Simulation summary

orthorhombic BaY in Pmmn was studied in rev-vdW-DF2, where its mean density of states in a window of roughly ±0.2 eV centred on EF equals 1.569 states/eV per atom and its Fermi velocity averaged over the Fermi surface equals 2.229 10⁵ m/s.
monoclinic In₆Te₅S in Cm was studied in rVV10, where its mean atomic volume equals 35.8 Å^3/atom.
hexagonal Ti₆AgGe in P6̄m2 was studied in PET-OMat-S (machine-learned potential), where its shear modulus (VRH average) equals 44.76 GPa, its Young's modulus E in the Hill approximation equals 119.1 GPa, its c11 equals 172.9 GPa, its c12 equals 96.07 GPa, its c13 equals 80.70 GPa and its c33 equals 191.8 GPa.
Within r2SCAN, KScS2 in P-3m1 is found to have a mean atomic volume of 23.3 Å^3/atom. As measured, KScS2 (R-3m) has a volume of 22.76 Å³/atom (292 K, diffraction).
Within PBEsol, tetragonal Mn₃FeAl₄ in P4/mmm (+3% (110) biaxial strain) (remark: doubtful) is found to have a spin polarisation near the Fermi level of -22.19 %.
Within r²SCAN+SOC, monoclinic Mg₆Hf₂ZrIn₃ in C2/m (remark: doubtful: it includes the strain energy of another functional's geometry) is found to have an E_mix (ref. Mg₂HfIn and Mg₂ZrIn, both P4/mmm) of 0.027 meV per atom.
Eu2Ag2Al in Immm was studied in SevenNet-0 (machine-learned potential), where its enthalpy of formation equals -0.32 eV/atom.
Within r²SCAN+SOC, monoclinic BaMgCu₂ in C2/m is found to have a mean density of states in a window of roughly ±0.4 eV centred on EF of 0.505 states/eV per atom.
Within r²SCAN-L, cubic Ti₃Ru in Fm3̄m (remark: doubtful: the cells may be in different spin or electronic states, so their differences needn't come from the stated change) is found to have a mean density of states in a window of roughly ±0.2 eV centred on EF of 1.880 states/eV per atom and a Fermi velocity averaged over the Fermi surface of 2.811 10⁵ m/s.
tetragonal Ag₃BiS₄ in I4̄2m (constrained to the Ag₃BiSe₄ lattice) was studied in PET-OMAD-S (machine-learned potential) (remark: without LO-TO splitting), where its maximum zone-center phonon frequency (no LO-TO splitting) equals 217 cm-1.
monoclinic LuInSe₂ in Cm was studied in r2SCAN, where its hole eff. mass (directional harmonic avg.) equals 0.239 m_e.
Within vdW-DF2, tetragonal Rh₅Ni in P4/mmm is found to have a mean atomic volume of 14.8 Å^3/atom.
Within r2SCAN, tetragonal Sc₄RuAg₃ in P4/mmm is found to have a mean density of states in a window of roughly ±0.2 eV centred on EF of 0.669 states/eV per atom.
hexagonal Zr₃Bi in P6₃/mmc was studied in TPSS, where its mean atomic volume equals 22.7 Å^3/atom.
tetragonal Ti₄MoCu₃ in P4/mmm was studied in SevenNet-l3i5 (machine-learned potential) (remark: without LO-TO splitting), where its maximum zone-center phonon frequency (no LO-TO splitting) equals 218 cm-1.
Within r²SCAN+D3(BJ), orthorhombic Ti₂Nb₂SeS in Imma is found to have a density of 6.203 g/cm3, an average nearest-neighbor distance of 2.565 Å, a unit-cell edge length a of 4.697 Å, a b lattice parameter of 4.706 Å, a cell length c of 19.02 Å and a mean separation ⟨d⟩ between selenium and its 5 closest neighbors of 2.612 Å.